Simulation summary

| Compound | Space group | Case | Theory | Result | lab value |
|---|---|---|---|---|---|
| CaCN2 | R-3m | - | G0W0@r²SCAN | minimum over k of Ec(k) − Ev(k) in r2SCAN-based G0W0 6.60 eV; r2SCAN-based G0W0 direct–fundamental gap difference 0.68 eV | - |
| SbPSe3 | R3m | start: r²SCAN | G0W0@r²SCAN | minimum over k of Ec(k) − Ev(k) in r2SCAN-based G0W0 0.71 eV; r2SCAN-based G0W0 direct–fundamental gap difference 0.00 eV | - |
| Pb(HCO2)2 | Imm2 | start: r²SCAN | G0W0@r²SCAN | minimum over k of Ec(k) − Ev(k) in r2SCAN-based G0W0 6.56 eV; r2SCAN-based G0W0 direct–fundamental gap difference 0.37 eV | - |
| cubic antiperovskite Rb3AuO | - | start: r²SCAN | G0W0@r²SCAN | minimum over k of Ec(k) − Ev(k) in r2SCAN-based G0W0 0.94 eV | - |
| perovskite-type RbNbO3 | Amm2 | start: r²SCAN | G0W0@r²SCAN | minimum over k of Ec(k) − Ev(k) in r2SCAN-based G0W0 4.72 eV; r2SCAN-based G0W0 direct–fundamental gap difference 0.84 eV | - |
| In2SiF6 | Fm-3m | start: r²SCAN | G0W0@r²SCAN | minimum over k of Ec(k) − Ev(k) in r2SCAN-based G0W0 6.58 eV; r2SCAN-based G0W0 direct–fundamental gap difference 0.00 eV | - |
| Y3GaO6 | Cmc21 | start: r²SCAN | G0W0@r²SCAN | minimum over k of Ec(k) − Ev(k) in r2SCAN-based G0W0 6.19 eV; r2SCAN-based G0W0 direct–fundamental gap difference 0.15 eV | band gap = 5.49 eV (powder, UV-visible absorption) |
| LiGeSbTe3 | P3m1 | start: r²SCAN | G0W0@r²SCAN | minimum over k of Ec(k) − Ev(k) in r2SCAN-based G0W0 1.16 eV; r2SCAN-based G0W0 direct–fundamental gap difference 0.07 eV | - |
| rock-salt LiCl | Fm-3m | start: r²SCAN | G0W0@r²SCAN | minimum over k of Ec(k) − Ev(k) in r2SCAN-based G0W0 9.66 eV; r2SCAN-based G0W0 direct–fundamental gap difference 0.00 eV | band gap = 9.4 eV |
| AgZnGaTe3 | C2221 | start: r²SCAN | G0W0@r²SCAN | minimum over k of Ec(k) − Ev(k) in r2SCAN-based G0W0 1.57 eV; r2SCAN-based G0W0 direct–fundamental gap difference 0.00 eV | - |
| Cs2Te3 | Cmc21 | start: r²SCAN | G0W0@r²SCAN | minimum over k of Ec(k) − Ev(k) in r2SCAN-based G0W0 1.50 eV; r2SCAN-based G0W0 direct–fundamental gap difference 0.06 eV | - |
| InGa3Se6 | P1 | - | G0W0@r²SCAN | minimum over k of Ec(k) − Ev(k) in r2SCAN-based G0W0 2.25 eV; r2SCAN-based G0W0 direct–fundamental gap difference 0.00 eV | - |
| InPS4 | I-4 | start: r²SCAN | G0W0@r²SCAN | minimum over k of Ec(k) − Ev(k) in r2SCAN-based G0W0 4.09 eV; r2SCAN-based G0W0 direct–fundamental gap difference 0.19 eV | band gap = 3.44 eV |
| Li2MgSnS4 | I-4 | start: r²SCAN | G0W0@r²SCAN | minimum over k of Ec(k) − Ev(k) in r2SCAN-based G0W0 4.44 eV; r2SCAN-based G0W0 direct–fundamental gap difference 0.00 eV | - |
| Na2PdTe2 | Cmc21 | start: r²SCAN | G0W0@r²SCAN | minimum over k of Ec(k) − Ev(k) in r2SCAN-based G0W0 1.82 eV; r2SCAN-based G0W0 direct–fundamental gap difference 0.52 eV | - |
| KSb(PO4)2 | R-3 | start: r²SCAN | G0W0@r²SCAN | minimum over k of Ec(k) − Ev(k) in r2SCAN-based G0W0 6.95 eV; r2SCAN-based G0W0 direct–fundamental gap difference 0.17 eV | - |
| GeS | P63mc | - | G0W0@r²SCAN | minimum over k of Ec(k) − Ev(k) in r2SCAN-based G0W0 3.48 eV; r2SCAN-based G0W0 direct–fundamental gap difference 0.36 eV | GeS (Pnma): smallest direct gap = 1.6 eV (single crystal, room-temperature absorption) |
| NaLaO2 | I41/amd | - | G0W0@r²SCAN | minimum over k of Ec(k) − Ev(k) in r2SCAN-based G0W0 5.19 eV; r2SCAN-based G0W0 direct–fundamental gap difference 0.00 eV | - |
| CoSc(BO3)2 | R-3 | start: r²SCAN | G0W0@r²SCAN | minimum over k of Ec(k) − Ev(k) in r2SCAN-based G0W0 3.57 eV; r2SCAN-based G0W0 direct–fundamental gap difference 0.12 eV | - |
| LuBi2O4Br | P4/mmm | start: r²SCAN | G0W0@r²SCAN | minimum over k of Ec(k) − Ev(k) in r2SCAN-based G0W0 3.13 eV; r2SCAN-based G0W0 direct–fundamental gap difference 0.33 eV | - |
| LiNbO2 | P63/mmc | start: r²SCAN | G0W0@r²SCAN | minimum over k of Ec(k) − Ev(k) in r2SCAN-based G0W0 2.43 eV; r2SCAN-based G0W0 direct–fundamental gap difference 0.00 eV | - |
| CsBrF | P4/mmm | - | G0W0@r²SCAN | minimum over k of Ec(k) − Ev(k) in r2SCAN-based G0W0 5.86 eV; r2SCAN-based G0W0 direct–fundamental gap difference 0.06 eV | - |
| CsRbO2 | Pmmn | - | G0W0@r²SCAN | minimum over k of Ec(k) − Ev(k) in r2SCAN-based G0W0 4.09 eV; r2SCAN-based G0W0 direct–fundamental gap difference 0.06 eV | - |
| YAgCdP2 | P3m1 | start: r²SCAN | G0W0@r²SCAN | minimum over k of Ec(k) − Ev(k) in r2SCAN-based G0W0 1.30 eV; r2SCAN-based G0W0 direct–fundamental gap difference 0.12 eV | - |